Calculated properties

Crystal & Space group & Theory & ΔEf [eV per atom] & measured \\
\hline
orthorhombic Rb₂Li₂HfSe₄ (rubidium lithium hafnium selenide) & C222, #21 & r2SCAN & -1.51 & - \\
orthorhombic KF (potassium fluoride) & Cmcm, #63 & r2SCAN & -2.88 & KF (Fm-3m): formation enthalpy = -567 kJ/mol (298.15 K, National Bureau of Standards evaluated thermochemical data) \\
monoclinic AgAsS₂ & C2/c, #15 & r2SCAN & -0.14 & - \\
orthorhombic KY(SeO₃)₂ & Pnma, #62 & r2SCAN & -1.94 & - \\